When tetragonal Li3Te2 (space group P4mm, No. 99) is calculated with r2SCAN, the ρ is 3.724 g cm⁻³, the mean distance to the closest neighbouring atom is 2.760 Å, the lattice parameter a is 4.062 Å, the unit-cell parameter c is 7.459 Å and the average Li-site bond length (first coordination sphere) is 3.022 Å. When tetragonal RhRuTa2 (space group P4/mmm, No. 123) is calculated with PBEsol, the E_f is -0.3 eV per atom. In the lab, unstrained InO3Y (P63cm) shows a static permittivity of 10 (295 K, impedance spectroscopy). When orthorhombic InO3Y (space group Pnma, No. 62) (+2.25% shear strain between [001] and [010]) is calculated with PBEsol, the static k value is 43. We ran r2SCAN on monoclinic GeN4Sc2Zn (space group Pm, No. 6) (remark: doubtful) and found that its hole eff. mass (directional harmonic avg.) is 2.288 m0. When AgIF6 (space group Fm-3m) is calculated with r2SCAN, the lattice parameter a is 8.806 Å, the ρ is 3.392 g cm⁻³ and the mean distance to the closest neighbouring atom is 2.052 Å. When tetragonal Ga2Ir2Sc (space group I4/mmm, No. 139) (on the lattice of LaIr2Ga2) is calculated with r2SCAN, the density of electronic states g(E) within roughly 0.2 eV on either side of the Fermi level is 0.471 states/eV per atom. When trigonal Ga2PtRh3 (space group P-3m1, No. 164) (on the lattice of Rh3NiGa2) is calculated with LDA, the density of electronic states g(E) within roughly 0.2 eV on either side of the Fermi level is 0.503 states/eV per atom. When NiAs-type MgSe (space group P63/mmc) (+1% biaxial strain in the (0001) plane) is calculated with WC, the atomic volume is 21 Å^3/atom. When rhombohedral AlAs3In3P (space group R3m, No. 160) (+3% uniaxial strain along [1-100]) is calculated with HSE06, the calculated band gap Eg is 0.9 eV. When monoclinic BiGaO3 (space group Cm, No. 8) (at 12 GPa) is calculated with r2SCAN+D3(BJ)-ATM (remark: doubtful: the cell may not be fully relaxed), the minimum optical phonon frequency ω_min at the Γ point (imaginary modes negative) is 29.12 1/cm and the one-third of the trace of the high-frequency dielectric tensor is 5.548. We ran SOGGA on Li2MgHgBi2 (space group P-4m2) and found that its compression modulus is 36 GPa. When NaYOsH6 (space group F-43m) (at 12 GPa) is calculated with r2SCAN, the calculated lowest direct bandgap is 3.485 eV.